Simulation summary

Calculations on trigonal FeMnGd$_4$Cl$_2$ (P3m1) with GGA-PBE yield a heat of formation of -0.78 eV per atom.

With r²SCAN+rVV10, we obtain for monoclinic Ni$_3$MgK$_2$O$_8$ (C2/m) a heat of formation of -1.49 eV per atom.

With r²SCAN+rVV10, we obtain for cubic PtP$_2$H$_2$ (Fd$\bar{3}$m) a heat of formation of -0.20 eV per atom.

With r²SCAN, we obtain for hexagonal ScTlS$_2$ (P6$_3$/mmc) a heat of formation of -1.59 eV per atom.

Calculations on tetragonal Sn$_2$Ni$_2$La (I4/mmm) (no spin) with r²SCAN yield a heat of formation of -0.56 eV per atom.

With r²SCAN, we obtain for orthorhombic CoYSi$_2$ (Cmcm) a heat of formation of -0.75 eV per atom.

With r²SCAN, we obtain for orthorhombic Ga$_3$ZnMg$_2$Lu$_3$ (Amm2) a heat of formation of -0.54 eV per atom.

Calculations on Eu3In2P4 (Pnnm) with r²SCAN+rVV10 yield a heat of formation of -1.06 eV per atom.

With r²SCAN, we obtain for monoclinic La$_4$N$_2$Se$_3$ (C2/c) a heat of formation of -2.14 eV per atom.

With r²SCAN, we obtain for triclinic barium tetrapolyphosphate (Ba$_3$P$_4$O$_{13}$) (P1) a heat of formation of -2.86 eV per atom.

With r²SCAN+U, we obtain for orthorhombic Cr$_2$CoO$_7$ (Cmcm) a heat of formation of -1.56 eV per atom.

With r²SCAN, we obtain for Na4SiS4 (P-421c) a heat of formation of -1.26 eV per atom.

With r²SCAN+U, we obtain for La2NiMnO6 (I4/m) a heat of formation of -2.84 eV per atom.

Calculations on orthorhombic TaBr$_2$Cl$_3$ (Pmmn) with rev-vdW-DF2 yield a heat of formation of -1.22 eV per atom.

Calculations on hexagonal Ga$_3$Lu (P6$_3$/mmc) with r²SCAN yield a heat of formation of -0.49 eV per atom. When Ga3Lu (Pm-3m) is measured, the formation enthalpy is -209 kJ/mol (high-temperature direct synthesis calorimetry).

Calculations on tetragonal Sn$_2$Th$_2$Sc$_2$O$_3$ (I4/mmm) with r²SCAN yield a heat of formation of -2.40 eV per atom.